Computed values

At the HSE06 hybrid DFT level, Bi2O2Se [I4/mmm] (+0.5% uniaxial strain along [100]) shows a theoretical smallest direct gap of 2.058 eV.

According to SCAN, cubic perovskite barium metasilicate has a volume of 10.9 Å³ per atom.

As measured, MgO (Fm-3m) has a volume of 9.34 Å³/atom (diffraction). At the rigid-ion Morse (force field) level, MgO [P63mc] shows a volume of 12.1 Å³ per atom.

At the DFT (PBEsol) level, trigonal Cu2Ga2ScY [P-3m1, trigonal] shows a density of states within about 0.2 eV of the Fermi level of 0.487 states/eV per atom, a shear modulus (Hill average) of 61.54 GPa, a Young's modulus (Hill average) of 152.6 GPa, an elastic constant C11 of 213.1 GPa, an elastic constant C12 of 67.55 GPa and an elastic constant C13 of 47.88 GPa.

According to SCAN+rVV10, orthorhombic HgMgTe3Zn [Imm2, orthorhombic] has a volume of 31.6 Å³ per atom.

According to DFT-LDA, Cu2TiAs2 [P-3m1] (on the lattice of Cu2HfAs2) has a density of states within about 0.2 eV of the Fermi level of 0.290 states/eV per atom.

According to DFT (PBEsol), tetragonal BiNa3S4 [I-42m, tetragonal] (in the Ag3BiS4 lattice) has a lowest optical phonon at the zone centre (negative if imaginary) of -69.13 cm⁻¹.

According to PET-MAD-S 1.6 (machine-learned potential), tetragonal GaInSrZn2 [I4mm, tetragonal] has a formation energy of -0.39 eV per atom.